Compound, Symmetry, System, experimental value, Method, Remark, Result
BiSbSTe2, R3m, -, -, r2SCAN+D3(BJ), -, hole mass (harmonic mean over directions) 0.135 m_e
(111)-oriented L12 Ni3Ga surface, -, 6.1 Å film, -, DFT-PBE, -, work function 4.88 eV
(010)-oriented monoclinic zirconium(IV) oxide surface, P2_1/c, 5.2 Å film, ZrO2 (phase not stated): electron affinity = 2.4 eV, DFT-PBE, -, electron affinity 1.73 eV
SnSi3, P-6m2, "neutral Si vacancy (next to 1 Si and 3 Sn), 32-atom cell", -, DFT-PBE, -, density of states within about 0.4 eV of the Fermi level 0.205 states/eV per atom
triclinic manganese zinc oxide (MnZnO2), P1, "neutral point defect V_Zn (site 2 of 2), 32-atom cell", -, DFT-PBE, "doubtful: the moment doesn't fit the electron count, so bands are partly filled on this k-mesh", net spin moment of the cell 1.409 μB; largest spin moment on one atom 3.756 μB
orthorhombic ordered Ga0.6Al0.4As0.2Sb0.8, Imm2, -, -, DFT-PBE, -, mean electron mass 0.04 m_e
(111)-oriented antifluorite dipotassium selenide surface, -, 4.3 Å film, -, HSE06@PBE, -, electron affinity 1.20 eV
Y2O3 (yttrium sesquioxide), -, "(100) thin film, about 11 Å thick", -, DFT-PBEsol, -, electron affinity 1.63 eV
Cd3ZnTe2Se2, Cmm2, "neutral Te-on-Zn antisite, 32-atom cell", -, DFT-PBE, -, largest spin moment on one atom 0.559 μB
monoclinic ordered In0.75Ga0.25Se, Cm, -, -, PBE+D3(BJ), -, mean spacing of the layers 8.207 Å
(110)-oriented L10 NiFe surface, -, 5.2 Å film, -, DFT (LDA), -, net moment 1.68 μB/atom
In2Al2SbPAs2, Pm, -, -, DFT (r2SCAN), -, density 4.632 g/cm³; mean distance to the nearest neighbour 2.492 Å; lattice constant a 5.934 Å; lattice constant b 4.196 Å; lattice constant c 8.439 Å; β of the conventional cell 90.30 °
alpha-trisilicon tetranitride, -, "point defect C_N (site 4 of 4), 1 in 16", "undoped Si3N4 (P31c): optical gap = 5.6 eV (powder, diffuse reflectance edge)", MS2, -, computed widest gap near the Fermi level 3.074 eV; computed gap between filled and empty levels 1.694 eV
orthorhombic ordered Sc0.5Al0.5N, Pmmn, -, -, DFT (r2SCAN), doubtful: it includes the strain energy of another functional's geometry, energy of formation -1.75 eV/atom
monoclinic Ga2YInAl2N6, Cm, -, -, optB88-vdW, -, volume 10.9 Å³/atom
monoclinic HfO2, P21/c, -, "band gap = 6.0 eV (monoclinic, approximate)", HSE06@PBE, -, computed band gap 5.87 eV
SnGe2Sb6Te12, -, nanosheet, -, PET-OMat-S (machine-learned potential), doubtful: the cell and its end members may not have kept one structure, energy of mixing from GeSb2Te4 and SnSb2Te4 as such sheets 1.192 meV/atom
cristobalite-type boron orthophosphate, -, "neutral point defect V_O, 30-atom cell", -, HSE06@PBE, -, computed widest gap near the Fermi level 8.208 eV; computed gap between filled and empty levels 8.208 eV
monoclinic Na2Cu2TeO6, C2/m, "neutral point defect V_Na, 33-atom cell", -, DFT (r2SCAN), -, net spin moment of the cell 1 μB; largest spin moment on one atom 0.676 μB
zinc-blende aluminium arsenide, -, "neutral point defect Li_i, 32-atom cell", -, DFT-PBE, -, largest shift of a host atom 0.052 Å
SnGeSb2Se5, Cm, -, -, DFT-PBE, -, density 5.351 g/cm³; mean distance to the nearest neighbour 2.691 Å; lattice constant a 13.23 Å; lattice constant b 5.825 Å; lattice constant c 9.389 Å; β of the conventional cell 134.7 °
trigonal indium gallium aluminum arsenide (InGaAlAs3), P3m1, "neutral point defect In_Al, 24-atom cell", -, hybrid DFT (HSE06), -, computed widest gap near the Fermi level 0.999 eV; computed gap between filled and empty levels 0.999 eV
trigonal ordered PtSe1.5Te0.5, P3m1, "nanosheet, 3 layers", -, PBE+D3(BJ), doubtful, work function 4.76 eV
(010)-oriented orthorhombic Ti-Mo compound TiMo surface, Cmmm, 11.7 Å film, -, PW91, -, computed band gap 0.00 eV